Simulation summary

Task: estimate the r²SCAN result for C<sub>6</sub>GeSi<sub>3</sub> (space group #8) ((010) plane strained biaxially by -2.4%).
Answer: longest center-to-vertex distance in the C coordination polyhedron 1.666 Å and strain perpendicular to the (010) plane 1.448 %

Q: What does LDA give for rock-salt PbTe (space group #225)?
A: The volume per atom is 32.1 Å³/atom.
In experiments on it, the volume is 33.90 Å³/atom (diffraction).

Q: What does PBE give for Ba2HfPbO6 (space group P4/mmm) (+4.5% uniaxial strain along [100], other dimensions held)?
A: The mean nearest-neighbor separation is 2.307 Å, the minimum first-shell distance around Hf is 2.064 Å and the longest center-to-vertex distance in the Hf coordination polyhedron is 2.232 Å.

Task: estimate the r²SCAN result for N<sub>3</sub>NbTa<sub>5</sub> (space group #8) ((001) plane strained biaxially by +1%).
Answer: D(E) averaged from about 0.2 eV below to about 0.2 eV above E<sub>F</sub> 0.320 states/eV per atom, strain energy 4.449 meV atom⁻¹ and average in-plane stress (σ<sub>xx</sub> + σ<sub>yy</sub>)/2 (tensile > 0) 5.114 GPa

Q: What does PET-MAD-S 1.6 (machine-learned potential) give for PtS<sub>4</sub>Ta (space group #10) (remark: doubtful: it includes the strain energy of another functional's geometry)?
A: The ΔH<sub>f</sub> is -0.75 eV/atom.

Task: estimate the LDA result for wurtzite GaSb (space group #186).
Answer: G<sub>VRH</sub> 33.51 GPa, VRH Young's modulus 83.78 GPa, second-order elastic constant C<sub>11</sub> 105.8 GPa, second-order elastic constant C<sub>12</sub> 36.28 GPa, second-order elastic constant C<sub>13</sub> 23.86 GPa and second-order elastic constant C<sub>33</sub> 123.0 GPa
As measured, GaSb (cubic, F-43m) has a Young's modulus of 76 GPa (298 K). As measured, GaSb (zincblende, F-43m) has a shear modulus of 35.4 GPa (isotropic polycrystal average).

Q: What does PBEsol give for Al<sub>2</sub>MgO<sub>6</sub>Zr (space group #123)?
A: The B<sub>0</sub> is 212 GPa.

Q: What does PET-OMAD-S (machine-learned potential) give for In2Ga2N3As (space group Pm) (+0.75% uniaxial strain along [100])?
A: The strain energy is 0.480 meV atom⁻¹ and the uniaxial stress (+ tensile, − compressive) is 1.283 GPa.

Task: estimate the PBEsol result for wurtzite AlN (pressure: 3 GPa).
Answer: m<sub>e</sub>* 0.30 m_e

Q: What does PBEsol give for NiRuSi<sub>2</sub> (space group #4)?
A: The minimum first-shell distance around Ni is 2.354 Å and the longest center-to-vertex distance in the Ni coordination polyhedron is 2.881 Å.

Task: estimate the SCAN result for beta-N<sub>4</sub>Si<sub>3</sub> ((11-20) plane strained biaxially by +2.25%).
Answer: calculated band gap 4.48 eV
When unstrained N4Si3 (amorphous) is measured, the band gap is 5.0 eV (298 K).

Task: estimate the PBE+D3(BJ) result for Se<sub>5</sub>Te<sub>3</sub>W<sub>4</sub> (space group #8) ((100) plane strained biaxially by -0.8%).
Answer: volume per atom 21.2 Å³/atom

Q: What does PBE give for B<sub>4</sub>Cr<sub>21</sub>Tm<sub>5</sub> (space group #191)?
A: The ΔH<sub>f</sub> is 0.10 eV/atom.

Q: What does MS2 give for clausthalite (PbSe)?
A: The ΔH<sub>f</sub> is -0.51 eV/atom.
In experiments on PbSe (Fm-3m), the formation enthalpy is -102.9 kJ/mol (298 K).

Task: estimate the PBE result for NiAs-type BiNi.
Answer: D(E) averaged from about 0.2 eV below to about 0.2 eV above E<sub>F</sub> 0.672 states/eV per atom, mean Fermi velocity ⟨v<sub>F</sub>⟩ 5.857 10⁵ m/s, unscreened plasma energy averaged over polarisation directions 6.252 eV, ab-plane unscreened plasma frequency 6.543 eV, ħω_p,c 5.626 eV and mean ρ<sub>0</sub> × λ over crystal directions 9.039 10⁻¹⁶ Ω m²

Q: What does HSE06 give for AlIn<sub>3</sub>N<sub>4</sub> (space group #156)?
A: The calculated E<sub>g</sub>^dir is 1.167 eV.

Q: What does HSE06 give for Co<sub>3</sub>NRu (space group #5)?
A: The magnetic moment per atom is 1.20 μB per atom.

Q: What does PBE give for AlCuN<sub>2</sub>Rb (space group #115) ((001) plane strained biaxially by +1%)?
A: The calculated band gap is 0.00 eV.

Q: What does LDA give for SnSi11 (space group Cm) (-0.75% uniaxial strain along [001]) (remark: doubtful)?
A: The m<sub>e</sub>* is 0.27 m_e.

Task: estimate the SevenNet-0 (machine-learned potential) result for HfN<sub>2</sub>Zr (space group #5).
Answer: ΔH<sub>f</sub> -1.75 eV/atom

Task: estimate the PBE result for AsNbPTa (space group #44) (pressure: 5 GPa).
Answer: longest center-to-vertex distance in the P coordination polyhedron 2.550 Å and volume change -2.600 %

Task: estimate the HSE06 result for Hg<sub>2</sub>SeTe (space group #156) (+2% uniaxial strain parallel to [11-20]) (remark: doubtful: the gap is so narrow that the bands may be crossed or inverted).
Answer: calculated band gap 0.06 eV

Task: estimate the r²SCAN result for SnC3O8 (space group P3m1).
Answer: volume per atom 16.7 Å³/atom

Task: estimate the PBE result for NbP (space group #109) ((100)-plane biaxial strain: -4.5%, cell clamped out of plane).
Answer: calculated band gap 0.00 eV
Experiment gives unstrained NbP (I41md) a band gap of 0 eV (a metal, no gap).